Calculations on RbKSr6 in P-6m2 with DFT-PBEsol yield a calculated bandgap energy of 0.0 eV. When bulk HfO2 (phase not stated) is measured, the band gap is 6.0 eV. With DFT-PBEsol, we obtain for a (100) slab of ferroelectric orthorhombic HfO2 (10.4 Å thin film) a calculated bandgap energy of 4.2 eV. Experiment gives bulk PbS0.5Se0.5 (alloy, Fm-3m) a band gap of 0.33 eV (300 K). Calculations on a (11-20) slab of Pb2SSe in R-3m (8.5 Å thin film) with PW91 yield a calculated bandgap energy of 1.2 eV. Calculations on the (11-20) surface of TiSiC2 in P3m1 (6.5 Å film) with DFT (LDA) yield a calculated bandgap energy of 0.8 eV.